Task: estimate the r2SCAN+rVV10 result for monoclinic RaCmCl5 (#15).
Answer: cohesive energy per atom 4.56 eV/atom, density ρ 5.74 g cm⁻³, net magnetic moment 7 μB per formula unit and ΔH_f (incl. SOC) -2.780 eV/atom

Q: What does r2SCAN + spin-orbit coupling give for orthorhombic Cl3Hg2KO3S (#36)?
A: The spin-orbit-induced spin splitting in the valence band is 5 meV, the valence-band spin-splitting constant is 0.11 eV Å and the SOC-induced conduction-band spin splitting is 0.00 meV.

Task: estimate the DFT (r2SCAN) result for cubic CuSbTe (#198).
Answer: reflection dip wavelength λ_dip 630 nm and reflectivity at the bottom of the spectral dip 55 %

Task: estimate the DFT (r2SCAN) result for the Mössbauer signal from 119Sn nuclei in orthorhombic CoSn2Sr (#63).
Answer: average isomer shift relative to CaSnO3 or SnO2 1.93 mm/s

Q: What does DFT (r2SCAN) give for rhombohedral Br8Li5Na3 (#166)?
A: The electron effective mass m* is 0.36 m₀.

Task: estimate the r2SCAN + spin-orbit coupling result for orthorhombic C7H5F2NO2 (#19).
Answer: spin-orbit-induced spin splitting in the valence band 0.00 meV and SOC-induced conduction-band spin splitting 0.00 meV

Task: estimate the DFT (r2SCAN) result for hexagonal NbPd3 (#194).
Answer: N_4d(E_F) of Nb in states/(eV·Nb atom) 1.29 and N_4d(E_F) of Pd in states/(eV·Pd atom) 0.20

Task: estimate the r2SCAN+rVV10 result for C7H6ClNS (P21/c).
Answer: zz component of the N electric-field-gradient tensor in its principal axis system -5.13 ×10²¹ V/m², EFG asymmetry parameter η at the N site 0.43, magnitude of the N quadrupole coupling constant 2.54 MHz, max. NQR freq. (N) 2.18 MHz, zz component of the S electric-field-gradient tensor in its principal axis system 18.1 ×10²¹ V/m² and EFG asymmetry parameter η at the S site 0.86

Q: What does r2SCAN+U+rVV10 give for monoclinic Cl6TiTl3 (#14)?
A: The occupation n_6s per Tl atom is 1.9, the DOS-weighted average of E − E_VBM over occupied Tl 6s states is -4.02 eV, the occupation n_6p per Tl atom is 0.8, the occupation n_3d per Ti atom is 2.4, the DOS-weighted average of E − E_VBM over occupied Ti 3d states is -2.53 eV and the occupation n_3p per Cl atom is 5.4.

Q: What does DFT (r2SCAN) give for cubic Au2HfZn (#225)?
A: The C_abs/V of a small sphere in water (400–700 nm) is 20 μm²/μm³ and the C_abs/V of a small sphere in water (700–1350 nm) is 5.6 μm²/μm³.

Task: estimate the DFT (r2SCAN) result for orthorhombic MoTiV14 (#65).
Answer: occupation n_3d per Ti atom 3.0, centre of gravity of the occupied Ti 3d states with respect to the Fermi energy -1.55 eV, occupation n_3d per V atom 4.0, centre of gravity of the occupied V 3d states with respect to the Fermi energy -1.49 eV, occupation n_4d per Mo atom 5.5 and centre of gravity of the occupied Mo 4d states with respect to the Fermi energy -2.21 eV

Q: What does DFT (r2SCAN) give for PdPt2Cu (Imma)?
A: The elastic stiffness C44 is 94.1 GPa, the elastic stiffness C55 is 52.0 GPa and the elastic stiffness C66 is 101 GPa.

Q: What does r2SCAN+rVV10 give for Mg5(CO3)4(OH)2·4H2O (P21/c)?
A: The average volume per atom is 9.1 Å^3/atom.
Experimentally, it has a volume of 9.33 Å³/atom (diffraction).

Task: estimate the DFT (r2SCAN) result for rhombohedral BaNi4P2 (#166).
Answer: average Bader volume per Ba atom 25.7 Å^3, average Bader volume per Ni atom 11.4 Å^3 and average Bader volume per P atom 17.6 Å^3

Q: What does DFT (r2SCAN) give for Zr2FeH5 (P4/ncc) (remark: metallic, and in good metals electrons carry most of the heat)?
A: The ratio of bulk to shear moduli (K/G) is 1.78, the speed of sound (longitudinal) is 6.35 km s⁻¹, the transverse elastic wave velocity v_t is 3.60 km s⁻¹, the average acoustic velocity is 4.00 km s⁻¹, the Debye temperature θ_D is 585 K and the minimum lattice thermal conductivity is 1.8 W/m-K.

Task: estimate the DFT (r2SCAN) result for tetragonal CrGeRu2 (#123).
Answer: magnetization M 0.00 μ_B/atom